cubic perovskite SrFeO3: theory against experiment

Density: calculated: PBE+U 5.41 g/cm³; BEEF-vdW 5.51 g/cm³ | measured: 5.488 g/cm³ (perovskite, from unit-cell volume)
Net moment: calculated: PBE+U 0.8 μB/atom; BEEF-vdW 0.712 μB/atom | measured: 0.7 μB (saturation moment per atom, in a saturating field, 4 K, pulsed-field magnetization along [111])